First-principles data

formula & symmetry & system & theory & remark & result & measured \\
\hline
paraelectric lithium niobate & R-3c & - & RPBE & doubtful: it includes the strain energy of another functional's geometry & formation energy -2.30 eV/atom & LiNbO3 (R3c): formation enthalpy -1338 kJ/mol \\
monoclinic In6 S1 Se3 Te2 & Cm & sheet, N = 2 layers & revPBE+D3(BJ) & doubtful & ionization potential 5.34 eV & - \\
β-Si3N4 & P63/m & (0001) surface, 5.8 Å film & PBE+D3 & - & ionization potential 5.96 eV & - \\
tetragonal Ag1 Cu2 Ni1 & P4mm & - & PBEsol & - & lowest optical phonon at the zone centre (negative if imaginary) 116.0 cm⁻¹ & - \\
hexagonal Bi1 Cu2 Sb1 & P-6m2 & biaxially strained by -2% in the (0001) plane & PBE & - & lattice constant a 4.224 Å; lattice constant c 5.316 Å & - \\
cubic F6 Ge1 K1 Na1(110) surface & F-43m & 5.9 Å thick film & PET-MAD-S 1.6 (machine-learned potential) & - & surface energy 0.39 J/m2 & - \\
rock-salt ScS & Fm-3m & (110) surface, 7.3 Å film & PBEsol & - & work function 3.21 eV & - \\
monoclinic ordered Pt$_2$Ge$_{0.5}$Si$_{0.5}$ & C2/m & neutral Pt-on-Ge antisite, simulation box of 24 atoms & PBE & - & density of states within about 0.4 eV of the Fermi level 0.414 states/eV per atom & - \\
rhombohedral Pb1 S1 Sn1 Te1(11-20) surface & R3m & 4.4 Å thick film & PBE & - & electron affinity 3.43 eV & - \\
tetragonal ordered MgSn$_{0.5}$Si$_{0.5}$N$_2$(100) surface & I-4 & 11.8 Å thick film & vdW-DF-C09 & doubtful: it includes the strain energy of another functional's geometry & surface energy 3.05 J/m2 & - \\
InGa2PSb2 & P3m1 & (11-20) surface, 4.3 Å film & PBE & - & ionization potential 5.11 eV & - \\
cubic lithium antimonide(110) surface & - & 9.3 Å thick film & TPSS & - & theoretical smallest direct gap 1.067 eV & Li3Sb (Fm-3m): smallest direct gap 3.1 eV (film, optical) \\
rock-salt BaS & Fm-3m & (110) surface, 11.2 Å film & HSE06 & - & electron affinity 1.77 eV & BaS (cubic, Fm-3m): electron affinity 0.84 eV (800 K) \\
monoclinic Al2 B3 P5(010) surface & Cm & 6.8 Å thick film & HSE06@PBE & - & electron affinity 4.40 eV & - \\
orthorhombic ordered Hf$_{0.5}$Ti$_{0.5}$Si & Pmn2$_1$ & - & PBE & doubtful: it includes the strain energy of another functional's geometry & formation energy -0.79 eV/atom & - \\
trigonal Ge1 Pd1 Ti1 & P31m & neutral C interstitial, 27-atom cell, μ$_i$ = μ$_i$(pure element) & PBEsol & - & formation energy 1.55 eV & - \\